First-principles data

With r2SCAN+rVV10, we obtain for V2Sn3S2Se8 (P3m1) a net magnetic moment μ of 0.14 μB per atom.
With SG4, we obtain for V2TiZr2N5 (R3m) (+1.5% uniaxial strain along [0001], other dimensions held) an electronic density of states near the Fermi level (within about 0.2 eV) of 0.504 states/eV per atom, a strain energy of 2.976 meV atom⁻¹ and a tension-positive uniaxial stress of 6.867 GPa.
With OFR2, we obtain for AuAgNi2In (R3m) an electronic density of states near the Fermi level (within about 0.2 eV) of 0.889 states/eV per atom.
Calculations on Bi2Te3-type indium(III) telluride (pressurized to 0.5 GPa) with PBEsol+D3(BJ) yield an electronic density of states near the Fermi level (within about 0.2 eV) of 0.293 states/eV per atom.
With r²SCAN, we obtain for Ni2Al3 (I4/mmm) a reflectance (589 nm) of 58.58 %, a refractive index at 589 nm of 3.135, an extinction coefficient at 589 nm of 3.630, a refractive index at 193 nm of 1.154 and an extinction coefficient at 193 nm of 2.430.
Calculations on In4Co (Ibam) (using the Mg4Co cell parameters) with HSE (remark: doubtful) yield an electronic density of states near the Fermi level (within about 0.2 eV) of 0.320 states/eV per atom, a spin polarization near the Fermi level of -0.51 % and a max. atomic spin moment ms of 1.625 μB.
With PBEsol+DMFT, we obtain for TiAg2Al (Fm-3m) a highest long-lived on-site d-electron moment in the paramagnetic (PM) phase of 0.295 μB, a highest instantaneous on-site magnetic moment of the d electrons of 1.717 μB and a quasiparticle mass renormalization of 1.271.
Calculations on YSc2AlC (P4/mmm) with MACE-MPA-0 (machine-learned potential) yield a G_VRH of 74.61 GPa, an E_VRH of 176.0 GPa, a C11 of 184.3 GPa, a C12 of 54.94 GPa, a C13 of 39.24 GPa and a C33 of 187.8 GPa.
Calculations on CoNi2In (I-4m2) with SevenNet-l3i5 (machine-learned potential) (remark: doubtful: it relaxed to a cell whose proportions differ from the given one's by over 8%) yield a cell volume per atom of 13.0 Å^3/atom.
With PET-OMat-S (machine-learned potential), we obtain for V5Cr3 (P4/mmm) (-1% uniaxial strain along [110]) a strain energy of 0.149 meV atom⁻¹ and a tension-positive uniaxial stress of -0.411 GPa.
With GGA-PBEsol, we obtain for rocksalt mercury telluride (Fm-3m) (pressurized to 2 GPa) a calculated bandgap energy of 0.00 eV. In the lab, HgTe (F-43m) at ambient pressure shows a band gap of 0 eV (a semimetal, at an unstated temperature).
Calculations on CaCoAgSi2 (I-4m2) (using the CaCoCuSi2 cell parameters) with GGA-PBEsol yield an isotropic aggregate VS of 3.227 km s⁻¹ and a ΘD (elastic) of 435.4 K.
With GGA-PBEsol, we obtain for copper aluminate spinel a cell volume per atom of 9.4 Å^3/atom. Measurements on CuAl2O4 (Fd-3m) find a volume of 9.33 Å³/atom (diffraction).
Calculations on Cs2InH4F (P4/mmm) with SevenNet-0 (machine-learned potential) yield a G_VRH of 10.12 GPa, an E_VRH of 25.08 GPa, a C11 of 25.87 GPa, a C12 of 6.21 GPa, a C13 of 8.74 GPa and a C33 of 54.32 GPa.
With r²SCAN, we obtain for InAl6P7 (R3m) (uniaxial strain ε = -1% along [11-20]) a mh* (harmonic average over directions) of 0.421 m₀, a strain energy of 0.876 meV atom⁻¹ and a tension-positive uniaxial stress of -1.322 GPa.
Calculations on Sn3Mg2SeTe4 (R3m) with PET-MAD-S 1.6 (machine-learned potential) yield a cell volume per atom of 29.0 Å^3/atom.
Calculations on β-molybdenum digermanide (I4/mmm) with r²SCAN yield an a-axis length of 3.319 Å, a cell parameter along the c axis of 8.194 Å, a density ρ of 8.877 g/cm3 and a mean nearest-neighbor separation of 2.664 Å. As measured, it has a = 3.313, c = 8.195 Å (β, X-ray diffraction) and a density of 8.91 g/cm³ (β, MoSi2 type, calculated from X-ray cell).
Calculations on TiNb2Ga3 (Cmmm) with GGA-PBEsol yield a cell volume per atom of 15.7 Å^3/atom.
Calculations on Ba2Sr2SnS5 (P1) (P1 configuration, 56% heteroatomic pairs) with PET-OMat-S (machine-learned potential) yield a G_VRH of 23.62 GPa, an E_VRH of 58.54 GPa, a highest zone-center phonon frequency of the computed cell of 257.1 1/cm, a VRH Poisson's ratio of 0.239, a polycrystalline longitudinal sound velocity of 4.137 km s⁻¹ and an isotropic aggregate VS of 2.422 km s⁻¹.
With PET-OMat-S (machine-learned potential), we obtain for Cr2AuSe4 (Fd-3m) a cell volume per atom of 21.6 Å^3/atom.
Calculations on Cu2ZnSnSe2Te2 (C2) with r²SCAN yield a heat of formation of -0.37 eV per atom.
Calculations on Zn2SeTe (Pmmn) with HSE yield a calculated bandgap energy of 0.00 eV. As measured, ZnSe0.5Te0.5 (alloy, F-43m) has a band gap of 2.3 eV.
Calculations on Cr2Mn3Al (P4/mmm) (pressurized to 5 GPa) with PET-OMat-S (machine-learned potential) yield a cell volume per atom of 11.2 Å^3/atom.
With GGA-PBEsol, we obtain for NbCu3Al2 (P63/mmc) a cell volume per atom of 13.6 Å^3/atom.
Calculations on Ca2RuAsO6 (C2/m) with GGA-PBEsol yield a heat of formation of -1.97 eV per atom.
With HSE, we obtain for Fe10CoPd (C2/m) (under uniaxial strain of +2% in the [010] direction, other dimensions fixed) an electronic density of states near the Fermi level (within about 0.4 eV) of 0.366 states/eV per atom, a spin polarization near the Fermi level of -39.94 % and a max. atomic spin moment ms of 3.209 μB.
With HSEsol, we obtain for monoclinic ferrocene (C10H10Fe) a calculated smallest direct gap of 4.822 eV.
Calculations on CoFCl (P21/m) (parallel spins) with rev-vdW-DF2 yield a net magnetic moment μ of 1.00 μB per atom.
Calculations on AgSbS16F6 (C2/c) with r2SCAN+D3(BJ) (remark: without LO-TO splitting) yield a highest phonon wavenumber at q = 0 (without LO–TO splitting) of 647 1/cm.
Calculations on Cd4SSeTe2 (Cmmm) with PET-OMAD-S (machine-learned potential) yield a cell volume per atom of 24.2 Å^3/atom.
With GGA-PBEsol, we obtain for SmNi2Sb2 (I4/mmm) (remark: not the ground state) a density ρ of 8.602 g/cm3, a mean nearest-neighbor separation of 2.654 Å, an a-axis length of 4.315 Å, a cell parameter along the c axis of 10.60 Å and a ⟨dNN⟩ (Sm site, 18-fold coordination) of 3.447 Å.
Calculations on TiRh2Ga (Fm-3m) with DFT-LDA yield an electronic density of states near the Fermi level (within about 0.2 eV) of 0.831 states/eV per atom and an average vF of 2.448 10⁵ m/s.